Calculated properties

According to r2SCAN meta-GGA, Mn$_2$SSe (R$\bar{3}$m) (ferromagnetic (0001) sheets with alternating magnetization) has a net spin moment of 0.0 μB per atom.

At the r2SCAN meta-GGA level, Cs$_2$Mn$_3$HfF$_{12}$ (R$\bar{3}$m) shows a maximum atom-resolved spin moment of 4.620 μ_B.

Experimentally, unstrained ZrO2 (Pca21) has a volume of 11.28 Å³/atom (diffraction). At the CHGNet 0.3.0 (machine-learned potential) level, ZrO$_2$ (Pca2$_1$) (under biaxial strain of -2% in the (001) plane) shows a V/N of 12 Å3/atom.

According to PBE+D3(BJ), ZrSe$_2$ (P$\bar{3}$m1) has a B$_0$ of 35 GPa.

According to PET-OMAD-S (machine-learned potential), ScIn$_3$Al$_2$N$_6$ (Cm) has a V/N of 13 Å3/atom.

At the PET-OMat-S (machine-learned potential) level, CoNiAl$_2$ (P4/mmm) shows a V/N of 12 Å3/atom.

According to DFT (PBE), SrAl2HfO6 (P4/mmm) has a B$_0$ of 192 GPa.

According to DFT (PBEsol), Cd2PtZn (P4/mmm) (-3.6% biaxial strain in the (001) plane, other dimensions held) has a theoretical band-gap energy of 0.0 eV.

At the DFT (PBE) level, AgInCuSn (Pm) (at 1 GPa) shows a DOS near E$_F$ (about ±0.2 eV) of 0.359 states/eV per atom.

At the DFT (PBEsol) level, TlTiOSe (Pmm2) shows a net spin moment of 0.1 μB per atom.

At the r2SCAN meta-GGA level, Ag2Cu2SeTe (P4mm) shows a theoretical band-gap energy of 0.0 eV.

At the bond-order (force field) level, CdZnTe$_2$ (R3m) (+2% biaxial strain in (0001), no Poisson relaxation) (remark: without LO-TO splitting) shows an ω$_{max}$(Γ) of 217 1/cm.

At the DFT-LDA level, Hf$_2$MoWFe$_8$ (P3m1) (remark: doubtful) shows a net spin moment of 0.2 μB per atom.

At the SevenNet-0 (machine-learned potential) level, NiPt$_6$Ge (P4/mmm) shows a highest zone-center phonon frequency of the computed cell of 175.2 1/cm.

Measurements on MnS2 (pyrite, Pa-3) find an ordered moment of 5 μB (for Mn). According to DFT (PBEsol), MnS$_2$ (Fd$\bar{3}$m) (FM ordering) has a DOS near E$_F$ (about ±0.4 eV) of 0.407 states/eV per atom, an electron spin polarization in an energy window around E$_F$ of -10.06 % and a maximum atom-resolved spin moment of 2.725 μ_B.

Experiment gives Cd (P63/mmc) a C44 of 20.4 GPa (single crystal, 298 K), a Poisson's ratio of 0.3 (isotropic), a longitudinal speed of sound of 2.78 km/s (bulk (plate) velocity), a transverse speed of sound of 1500 m/s (from measured elastic properties) and a Debye temperature of 209 K (A3). According to SevenNet-l3i5 (machine-learned potential), hcp Cd has an elastic constant C$_{44}$ of 1.95 GPa, a Hill-averaged Poisson ratio of 0.430, a v$_L$ (polycrystal) of 2.144 km/s, a polycrystalline transverse sound velocity of 0.752 km/s and a θ$_D$^el of 89.42 K.